Calculated properties

- Mg4NiPdAl2 (space group P-3m1), 2 + 2 superlattice: MACE-MPA-0 (machine-learned potential) compression modulus 74 GPa
- RbAuC2 (space group P4/mmm, no. 123): r2SCAN calculated band gap Eg 2.22 eV
- Na2Cu2BrClI2 (space group P3m1), 2 + 2 superlattice: HSE06 V/N 30.7 Å^3/atom
- Y3ZrIr2Rh2 (space group P4mm, no. 99), superlattice, 2/2 stacking: MS2 (remark: doubtful: it includes the strain energy of another functional's geometry) formation enthalpy -0.77 eV/atom
- NbSeSH (space group R3m), 1 + 1 superlattice: DD-r2SCANH calculated band gap Eg 2.14 eV
- ZrTaC2 (space group P-3m1), 3 + 3 superlattice: PBEsol elastic Debye temperature θD 643.1 K
- Ta4MnP (space group P4/mcc): LDA (remark: doubtful: it includes the strain energy of another functional's geometry) formation enthalpy -0.38 eV/atom
- beta-elemental tin (space group I41/amd, no. 141): LDA V/N 26.0 Å^3/atom [experiment: volume 27.06 Å³/atom (298 K, diffraction)]
- Fe4Co2SiGe (space group Pmn21, no. 31), superlattice, 2/2 stacking: PET-OMat-S (machine-learned potential) compression modulus 215 GPa
- Sn3Te (space group P4/mmm): SevenNet-0 (machine-learned potential) V/N 31.3 Å^3/atom
- CsHTe (space group P21/m, no. 11): r2SCANh calculated band gap Eg 3.48 eV
- ZrTl6 (space group Fm-3m): r2SCAN+rVV10+SOC calculated band gap Eg 0.00 eV
- La2VWN4 (space group Pmma, no. 51), superlattice, 2/2 stacking: HISS DOS within ~0.4 eV of EF 0.266 states/eV per atom
- CsRbKCu3AsP (space group R3m, no. 160), superlattice, 1/1 stacking: HSE06 formation enthalpy -0.35 eV/atom
- Ta2Ti2WRu3 (space group P4/mmm, no. 123), superlattice, 4/4 stacking: PET-MAD-S 1.6 (machine-learned potential) elastic tensor component C44 71.92 GPa, ν_VRH 0.304, longitudinal sound speed in the polycrystalline material 4.767 km/s, speed of sound (shear waves, polycrystal) 2.530 km/s, elastic Debye temperature θD 337.2 K
- Pb2CdSnSe2S2 (space group Pm, no. 6), superlattice, 1/1 stacking: MACE-MPA-0 (machine-learned potential) V/N 26.4 Å^3/atom
- Co2ZrGe2 (space group I4/mmm): PBEsol V/N 14.2 Å^3/atom
- ZrSeHBr (space group R3m, no. 160): rev-vdW-DF2 CBM effective mass 0.70 mₑ
- Mo6RhGa (space group Pm-3, no. 200): TM calculated band gap Eg 0.00 eV
- Co4LiGaGe2 (space group P4/nmm, no. 129), superlattice, 2/2 stacking: PBEsol magnetization M 0.05 μB per atom
- ordered InBr0.5Cl0.5 (space group P4/mmm, no. 123), superlattice, 1/1 stacking: TASK CBM effective mass 0.36 mₑ
- Sc4Ag2MgCu (space group Amm2, no. 38), superlattice, 1/1 stacking: r2SCAN ρ 5.053 g/cm³, average nearest-neighbour interatomic distance 2.857 angstrom, lattice constant a 4.776 angstrom, b lattice parameter 6.865 angstrom, lattice parameter c 9.690 angstrom, average distance between Mg and its 14 nearest neighbours 3.121 angstrom
- HfCuGa (space group P63/mmc): OFR2 V/N 15.6 Å^3/atom
- Pt3Au (space group Pm-3m): EAM (force field) V/N 15.5 Å^3/atom